Calculations on HfCoNiSi2 (I-4m2) (uniaxially strained by +0.5% along [110]) with PBEsol yield a V/N of 13.1 Å³/atom.
With PBE, we obtain for Ga4PAs3 (R3m) ((0001) in-plane biaxial strain of +1%) a V/N of 23.4 Å³/atom.
With PBE, we obtain for Fe2RuPd2Ni3 (Pmm2) (+0.75% biaxial strain in the (010) plane) a V/N of 12.9 Å³/atom.
With PBE, we obtain for spinel MnFe2O4 (Fd-3m) a V/N of 10.8 Å³/atom. Experimentally, it has a volume of 10.96 Å³/atom (diffraction).